Relaxed structures from a DFT study of Ge (Fd-3m) with Pb on 0.781% of the Ge sites (3.4×10²⁰ cm⁻³); periodic array of neutral dopants, at the undoped r2SCAN lattice

They can include metastable forms, forms that only their symmetry keeps from distorting, and reference structures, such as a clean host or a free molecule. Many lattices were held, and may come from another functional.

A doped cell (127 Ge and 1 Pb atoms), relaxed in r2SCAN on the undoped crystal's lattice:
128
Lattice="0 11.353 11.353 11.353 0 11.353 11.353 11.353 0" pbc="T T T"
Ge 0.738 0.708 0.738
Ge 3.547 3.547 0.709
Ge 6.387 6.387 0.709
Ge 9.226 9.196 0.738
Ge 3.548 0.71 3.548
Ge 0.709 3.547 3.547
Ge 6.387 3.547 3.548
Ge 3.548 6.386 3.548
Ge 9.224 6.386 3.548
Ge 6.387 9.225 3.547
Ge 12.064 9.223 3.549
Ge 9.224 12.063 3.555
Ge 4.967 4.967 4.967
Ge 7.804 7.804 4.966
Ge 10.645 10.642 4.969
Ge 13.482 13.482 4.966
Ge 6.358 0.708 6.358
Ge 3.548 3.547 6.387
Ge 9.226 3.576 6.358
Ge 0.709 6.387 6.387
Ge 6.387 6.386 6.387
Ge 12.064 6.387 6.385
Ge 3.547 9.225 6.387
Ge 9.224 9.224 6.385
Ge 14.9 9.223 6.385
Ge 6.385 12.062 6.385
Ge 12.063 12.063 6.385
Ge 9.225 14.901 6.385
Ge 7.809 4.969 7.809
Ge 4.966 7.804 7.804
Ge 10.645 7.807 7.803
Ge 7.805 10.643 7.805
Ge 13.48 10.642 7.803
Ge 10.644 13.482 7.805
Ge 16.318 13.478 7.809
Ge 13.482 16.321 7.804
Pb 9.224 0.71 9.224
Ge 6.358 3.576 9.226
Ge 12.091 3.576 9.222
Ge 3.548 6.386 9.224
Ge 9.224 6.393 9.224
Ge 14.901 6.386 9.225
Ge 0.738 9.196 9.226
Ge 6.385 9.224 9.224
Ge 12.063 9.224 9.225
Ge 17.711 9.196 9.222
Ge 3.555 12.063 9.224
Ge 9.224 12.063 9.224
Ge 14.894 12.063 9.224
Ge 6.385 14.901 9.225
Ge 12.063 14.901 9.224
Ge 9.224 17.732 9.224
Ge 10.64 4.969 10.64
Ge 7.803 7.807 10.645
Ge 13.482 7.804 10.644
Ge 4.969 10.642 10.645
Ge 10.644 10.643 10.644
Ge 16.318 10.647 10.64
Ge 7.805 13.482 10.644
Ge 13.48 13.484 10.645
Ge 10.645 16.318 10.645
Ge 16.305 16.335 10.643
Ge 13.497 19.143 10.643
Ge 19.057 13.582 10.744
Ge 9.222 3.576 12.091
Ge 6.385 6.387 12.064
Ge 12.062 6.386 12.062
Ge 3.549 9.223 12.064
Ge 9.225 9.224 12.063
Ge 14.901 9.225 12.062
Ge 6.385 12.063 12.063
Ge 12.063 12.062 12.063
Ge 17.711 12.065 12.091
Ge 9.224 14.901 12.063
Ge 14.9 14.902 12.064
Ge 12.064 17.738 12.064
Ge 13.481 4.967 13.481
Ge 10.644 7.804 13.482
Ge 16.32 7.806 13.481
Ge 7.803 10.642 13.48
Ge 13.482 10.643 13.482
Ge 19.162 10.647 13.484
Ge 4.966 13.482 13.482
Ge 10.645 13.484 13.48
Ge 16.305 13.482 13.497
Ge 21.993 13.478 13.484
Ge 7.804 16.321 13.482
Ge 13.481 16.32 13.481
Ge 19.158 16.335 13.497
Ge 10.643 19.143 13.497
Ge 16.32 19.158 13.481
Ge 13.497 21.996 13.497
Ge 9.225 6.386 14.901
Ge 6.385 9.223 14.9
Ge 12.062 9.225 14.901
Ge 9.224 12.063 14.894
Ge 14.901 12.062 14.901
Ge 12.064 14.902 14.9
Ge 17.738 14.902 14.902
Ge 14.901 17.739 14.901
Ge 13.481 7.806 16.32
Ge 10.64 10.647 16.318
Ge 16.319 10.643 16.319
Ge 7.809 13.478 16.318
Ge 13.497 13.482 16.305
Ge 19.156 13.484 16.322
Ge 10.643 16.335 16.305
Ge 16.32 16.32 16.32
Ge 21.997 16.321 16.319
Ge 19.158 19.143 16.305
Ge 13.481 19.158 16.32
Ge 16.305 21.996 16.305
Ge 9.222 9.196 17.711
Ge 12.091 12.065 17.711
Ge 14.902 14.902 17.738
Ge 17.738 17.738 17.738
Ge 10.744 13.582 19.057
Ge 19.057 21.896 19.057
Ge 13.484 10.647 19.162
Ge 16.322 13.484 19.156
Ge 13.497 16.335 19.158
Ge 19.156 16.318 19.156
Ge 16.305 19.143 19.158
Ge 21.993 19.156 19.162
Ge 13.484 13.478 21.993
Ge 16.319 16.321 21.997
Ge 19.162 19.156 21.993
Ge 22.097 21.896 22.097
